{"compound": "trigonal AlCuNiHf", "space_group": "No. 164", "method": "PET-OMat-S (machine-learned potential)", "volume [Å³ per atom]": 14.8}
{"compound": "Ca6Mg2CN", "space_group": "P4/mmm", "system": "1 + 1 superlattice", "method": "DFT (r2SCAN)", "volume [Å³ per atom]": 26.3}
{"compound": "tetragonal Zn₆PtNi", "space_group": "No. 129", "system": "2/2 SL", "method": "optB88-vdW", "volume [Å³ per atom]": 13.4}
{"compound": "cubic Ir₃V", "space_group": "No. 221", "method": "hybrid DFT (HSE06)", "volume [Å³ per atom]": 13.6, "experimental value": "volume = 13.83 Å³/atom (diffraction)"}